DFT results

formula	symmetry	system	theory	remark	result	observed
TaW2MoS8	P-6m2	-	LDA	doubtful	density of states within about 0.4 eV of the Fermi level 0.172 states/eV per atom	-
FeCoPd	P3m1	-	EAM (force field)	-	lowest optical phonon at the zone centre (negative if imaginary) 87.33 cm⁻¹	-
hexagonal molybdenum phosphide	-	at a pressure of 10 GPa	MS2	-	density of states within about 0.2 eV of the Fermi level 0.352 states/eV per atom; mean Fermi velocity 6.670 10⁵ m/s	-
LuEu2Ni2P3	Cmcm	-	PBE+U	-	net moment 1.75 μB/atom	-
PbTiO3 (lead titanate)	I4/mcm	-	r²SCAN	-	calculated band gap 1.83 eV	-
PbSiO3 (lead metasilicate)	Pm-3m	ε_biax = +1.6% in the (111) plane, all other strains zero	PBE+SOC	-	hole mass (harmonic mean over directions) 0.502 m_e	-
Rb3CuO2	R-3c	-	GGA-PBE	-	volume 24.5 Å³/atom	Rb3CuO2 (P21/c): volume 23.79 Å³/atom (diffraction)
tetragonal calcium tungstate	-	-	GGA-PBEsol	-	calculated smallest direct gap 4.094 eV	-